Computed values

| Compound | Symmetry | Case | Functional | Calculated band gap [eV] | observed |
|---|---|---|---|---|---|
| CuPt-type In$_{0.5}$Ga$_{0.5}$P | - | - | HSE06 | 1.3 | band gap 1.8 eV (spontaneously ordered sample, approximate value) |
| GeSi$_{2}$O$_{6}$ | C2, No. 5 | -1.2% uniaxial strain along [001] | GLLB-SC | 8.1 | - |
| Nb2Se5 | C2/m | - | HSE03 | 0.0 | - |
| CrAl$_{3}$O$_{6}$ | R3, No. 146 | at 3 GPa | PBE | 2.3 | - |
| ordered Cd$_{0.5}$Zn$_{0.5}$F$_{2}$ | Cmmm, No. 65 | at 12 GPa | GW (G0W0 from PBE) | 6.2 | - |
| AlB$_{3}$N$_{4}$ | Pmm2, No. 25 | at 2 GPa | LDA | 2.0 | - |
| ordered GaP$_{0.5}$As$_{0.5}$ | P3m1, No. 156 | at 1.5 GPa | GW (G0W0 from PBEsol) | 1.6 | GaP0.5As0.5 (alloy, F-43m) at ambient pressure: band gap 2.0 eV (300 K) |
| rutile-type SiO$_{2}$ | - | - | rSCAN | 6.2 | optical gap 8.75 eV (single crystal, 290 K, optical absorption threshold) |
| ordered W$_{0.5}$Mo$_{0.5}$Se$_{2}$ | Pmma, No. 51 | +1% biaxial strain in the (100) plane | PBE+D3(BJ) | 0.7 | W0.5Mo0.5Se2 (monolayer, P63/mmc): optical gap 1.57 eV (monolayer, 300 K, photoluminescence) |
| TiO2 | P42/nmc | on the lattice of HfO2 | GW (G0W0 from PBE) | 3.0 | unstrained TiO2 (phase not stated): band gap 3.0 eV (298 K) |
| Cs$_{6}$OCl$_{4}$ | R$\bar{3}$c, No. 167 | +2% biaxial strain in the (0001) plane, other dimensions held | PW91 | 2.0 | - |
| SnGe | P63/mmc | at 4.5 GPa | r²SCAN | 0.0 | - |
| Zr$_{3}$GeO$_{8}$ | C2/m, No. 12 | - | vdW-DF2 | 1.6 | - |
| VZrCN | R3m | - | PBEsol | 0.0 | - |
| FePd | R$\bar{3}$m, No. 166 | - | PBEsol | 0.0 | - |
| ZrPtS$_{4}$ | P2/m, No. 10 | - | HSE06@PBE | 1.2 | - |